First-principles data

Task: estimate the the bands' velocities (r2SCAN, with PBEsol's spin-orbit correction) result for monoclinic Na2AgSb2 (#12).
Answer: Drude plasma frequency from r2SCAN, SOC-corrected where applicable 2.89 eV

Q: What does r2SCAN give for tetragonal Ti5Re8Cu (#123)?
A: The D_calc is 14.30 g/cm^3, the energy relative to the most stable decomposition products is 92 meV/atom, the cohesive energy is 6.59 eV/atom and the D(E_F) is 0.63 per eV per atom.

Task: estimate the G₀W₀@r2SCAN result for monoclinic K2W2O7 (potassium ditungstate) (#14).
Answer: calculated difference between the direct and fundamental G0W0 band gaps without excitonic effects 0.69 eV

Q: What does r2SCAN give for orthorhombic CaCuPt2O6 (#65)?
A: The V/N is 11.6 Å^3/atom.

Q: What does r2SCAN give for orthorhombic Li3Zr3Se4S2 (#70)?
A: The plasma frequency anisotropy ω_p,mid/ω_p,max along the principal axes is 0.96, the solar absorption efficiency of a flat surface is 61 %, the visible light transmission (VLT) at 200 nm film thickness is 3 %, the localized surface plasmon resonance quality factor −ε_1/ε_2 at 555 nm is 0.00, the reflectance at 555 nm is 19 % and the reflectance difference between polarizations at 555 nm is 9 points.

Task: estimate the r2SCAN result for rhombohedral YRhN2 (#166).
Answer: formation energy from the elements -0.86 eV/atom

Task: estimate the DD-r2SCANH with spin-orbit coupling result for cubic LiZrIrSn (#216).
Answer: DD-r2SCANH minimum direct gap minus fundamental gap 0.43 eV

Task: estimate the r2SCAN result for rhombohedral Ba4NiFeRe2O12 (#166).
Answer: formation energy from the elements -2.37 eV/atom

Task: estimate the r2SCAN's bands fitted to HSE06's (with spin-orbit coupling) result for hexagonal PbTe (lead telluride) (#194) (temperature: 300, bands: hse06, carriers: holes, doping: 19).
Answer: SOC-included HSE06 gap of the input bands 0.06 eV

Task: estimate the ensemble Monte Carlo (on r2SCAN's valleys corrected by HSE06) result for rhombohedral GaAlAsP (#160).
Answer: electron drift velocity v_d at E = 100 kV/cm 1.06 10⁷ cm/s

Task: estimate the HSE06 result for tetragonal AgScS2 (#141).
Answer: calculated electronic band gap 1.45 eV

Q: What does r2SCAN give for MnRuAl3 (P3m1)?
A: The highest magnetic moment on any atom is 3.62 μB, the J_s is 0.58 T, the magnitude of the spin polarisation P at the Fermi energy is 1 % and the energy of the lowest non-ferromagnetic order relative to the ferromagnetic state is 17 meV per magnetic atom.

Q: What does r2SCAN, quasi-harmonic to first order give for cubic Sr6Mg23Cd (#225)?
A: The average linear CTE at 300 K (r2SCAN) is 18.3 ppm/K, the average Grüneisen parameter at 300 K (r2SCAN) is 1.15 and the thermal pressure coefficient αK_T at 300 K calculated with r²SCAN is 1.63 MPa/K.

Q: What does HSE06 give for Ag6Cd3Sb4Se9S3 (R3)?
A: The calculated electronic band gap is 1.48 eV.

Q: What does r2SCAN+rVV10 give for orthorhombic Ba2GaBi2P2 (#66)?
A: The D_calc is 6.33 g/cm^3, the energy relative to the most stable decomposition products is 76 meV/atom, the cohesive energy is 3.60 eV/atom and the D(E_F) is 0.43 per eV per atom.

Task: estimate the r2SCAN result for rhombohedral MgNiSc6O12 (#148) (temperature: 300).
Answer: r2SCAN Boltzmann-transport lattice thermal conductivity κ_l along the best-conducting direction at 300 K 18.16 W/mK, Tr(κ_L)/3 of the isotopically pure material at 300 K (BTE, r2SCAN functional) 17.77 W/mK, four-phonon (4ph) share of scattering among the phonons responsible for heat transport at 300 K from the Peierls–Boltzmann equation in r2SCAN 2.4 %, Λ_50 at 300 K (phonon BTE, r2SCAN) 70.9 nm, r2SCAN phonon thermal conductivity in the a direction at 300 K from Boltzmann transport theory 17.46 W/mK and b-axis lattice thermal conductivity at 300 K from the Boltzmann transport equation with r2SCAN 17.46 W/mK

Task: estimate the r2SCAN result for hexagonal BaFeO3 (#194).
Answer: highest magnetic moment on any atom 3.17 μB, J_s 0.00 T, magnitude of the spin polarisation P at the Fermi energy 0.00 % and energy of the lowest non-ferromagnetic order relative to the ferromagnetic state -27 meV per magnetic atom
Experimentally, BaFeO3 (cubic perovskite, Pm-3m) has a saturation moment per atom of 0.7 μB (powder, in a saturating field, magnetisation).

Task: estimate the Boltzmann equation in r2SCAN result for LiBe2AlS4 (Pc) (temperature: 300).
Answer: r2SCAN BTE lattice thermal conductivity at 300 K, averaged over x, y and z 27.46 W/mK, r2SCAN phonon thermal conductivity κ_ph in the direction of poorest heat conduction at 300 K 24.6 W/mK, κ_L anisotropy (max/min) at 300 K from the r²SCAN phonon BTE 1.23, r2SCAN BTE mode-averaged phonon linewidth normalized by frequency at 300 K 0.63 % and coherence fraction κ_C/(κ_P + κ_C) at 300 K from r2SCAN BTE calculations 0.50 %

Task: estimate the r2SCAN result for orthorhombic BeIn2S4 (#62).
Answer: shear modulus G 33 GPa and Young's modulus 86 GPa

Q: What does HSE06 give for GdAu3O6 (C2/c)?
A: The calculated electronic band gap is 2.86 eV.

Task: estimate the r2SCAN+rVV10 result for trigonal MgAl2Si2 (#164).
Answer: D_calc 2.35 g/cm^3, energy relative to the most stable decomposition products 39 meV/atom, cohesive energy 3.81 eV/atom and D(E_F) 0.13 per eV per atom

Task: estimate the r2SCAN result for orthorhombic KNaGa2BiSb7 (#31).
Answer: V/N 32.6 Å^3/atom

Task: estimate the r2SCAN result for tetragonal Li2CuTaTe4 (#111).
Answer: D_calc 4.91 g/cm^3, energy relative to the most stable decomposition products 27 meV/atom and cohesive energy 3.65 eV/atom

Task: estimate the r2SCAN result for trigonal Sc3BN (#164).
Answer: V/N 15.0 Å^3/atom